First-principles data

Compound  Symmetry  Case  experiment  Functional  Remark  Result
NiCuAl2  Cmme  -  -  HSE06  without LO-TO splitting  top optical phonon 434 cm-1
AgAlSiS4  C2  -  -  PET-OMAD-S (machine-learned potential)  -  bulk modulus 41 GPa
CH3BCl5NSi  P21/m  -  -  LDA  -  mean electron mass 2.34 m_e
Rh4NiCu5  P3m1  +0.5% biaxial strain in the (0001) plane  -  PBEsol  doubtful  density of states within about 0.2 eV of the Fermi level 1.062 states/eV per atom
Ga7As6Sb  R3m  +2% biaxial strain in the (0001) plane  -  r2SCAN  -  strain normal to the (0001) plane -0.822 %
SnO2  Ama2  -  SnO2 (rutile, P42/mnm): band gap = 3.7 eV  PBEsol+D3(BJ)  -  theoretical smallest direct gap 2.215 eV
VReFe4  F-43m  +2% biaxial strain in the (001) plane  -  PBEsol  -  density of states within about 0.2 eV of the Fermi level 1.432 states/eV per atom; spin polarisation near the Fermi level 14.32 %; largest spin moment on one atom 1.107 μB; magnetocrystalline anisotropy (positive for an easy axis) -0.055 meV/atom; magnetocrystalline anisotropy per volume (positive for an easy axis) -0.768 MJ/m³; orbital moment of the most magnetic element 0.041 μB
hexagonal Ti5Si3  -  -  -  PBEsol  -  density of states within about 0.4 eV of the Fermi level 0.702 states/eV per atom
MnNbRh2  P4/mmm  -  -  SevenNet-l3i5 (machine-learned potential)  doubtful: it relaxed to a cell whose proportions differ from the given one's by over 8%  lowest optical phonon at the zone centre (negative if imaginary) -73.82 cm⁻¹
NbAl3  Pmm2  -  NbAl3 (phase not stated): band gap = 0 eV (metallic, no gap)  MVS  -  theoretical band gap 0.00 eV
Sc8Pt4Cu2ZnCd  P2/m  -2.4% biaxial strain in the (001) plane  -  SevenNet-l3i5 (machine-learned potential)  -  energy relative to the unstrained cell 10.92 meV/atom; mean in-plane stress, positive in tension -4.076 GPa
HfCuSiP  P4/nmm  -  -  MACE-MPA-0 (machine-learned potential)  -  lowest optical phonon at the zone centre (negative if imaginary) 87.21 cm⁻¹
rutile NbO2  P42/mnm  -  formation enthalpy = -797 kJ/mol, or -2.75 eV/atom (rutile type)  r2SCAN  -  energy of formation -2.80 eV/atom
In6P4AsSb  P3m1  at 6 GPa  -  HSE06  -  theoretical band gap 0.27 eV
BaIn2  P6/mmm  -  -  PBEsol  -  elastic Debye temperature 179.7 K
C12H12Cl4CuN2  P-1  -  -  optB88-vdW  -  net moment 0.03 μB/atom
Pb3Hg2S5  C2/m  -  -  N12  doubtful: it includes the strain energy of another functional's geometry  energy of formation -0.22 eV/atom
Pt3TeSe3S2  Cm  -  -  PBEsol  -  density of states within about 0.2 eV of the Fermi level 0.213 states/eV per atom
ReSSe  P3m1  -  ReSSe (alloy, P-1): optical gap = 1.39 eV (exciton peak in optical absorption)  HSE06+D3(BJ)  -  theoretical band gap 0.00 eV
LiNbO2  P63/mmc  -2.4% uniaxial strain along [11-20]  unstrained LiNbO2 (P63/mmc): volume = 9.66 Å³/atom (diffraction)  PBEsol  -  volume 9.3 Å³/atom
orthorhombic MnCoSi  Pnma  -  volume = 12.27 Å³/atom (diffraction)  PBEsol  -  volume 11.5 Å³/atom
Mg2Y3Al  P-3m1  -  -  r2SCAN  -  volume 26.0 Å³/atom
MgPb3Sn2Se6  P3m1  -  -  PET-OMat-S (machine-learned potential)  -  lowest optical phonon at the zone centre (negative if imaginary) 26.67 cm⁻¹
Mg3WPd12  P4/mmm  at 3 GPa  -  r2SCAN  -  change in volume -1.772 %
V6CrGe  Pm-3  at 3 GPa  -  PET-OMat-S (machine-learned potential)  -  volume 13.0 Å³/atom
Nb6Cr5Ni  Immm  -  -  r2SCAN  -  volume 14.6 Å³/atom
Hg2Mg3S4Se  R3m  +3% shear strain between [11-20] and [0001]  -  WC  doubtful: the differences between the cells may be largely numerical noise or rounding  mean electron mass 0.11 m_e
Ba2NiCuAs2  P-6m2  -  -  rMS-RPBEl  -  density of states within about 0.2 eV of the Fermi level 0.488 states/eV per atom
Co8Fe4AlSi3  Pm-3m  +3% biaxial strain in the (001) plane  -  r2SCAN  -  density of states within about 0.4 eV of the Fermi level 0.240 states/eV per atom; spin polarisation near the Fermi level 30.14 %; largest spin moment on one atom 3.066 μB
Ta4Cr3C7  R3  spins up-up-down  -  PBEsol  -  net moment 0.11 μB/atom
PdAl2  Fm-3m  at 8 GPa  -  HISS+SOC  -  theoretical band gap 0.00 eV
InGaSSe  R3m  +0.8% biaxial strain in the (0001) plane  -  r²SCAN0  -  theoretical band gap 2.28 eV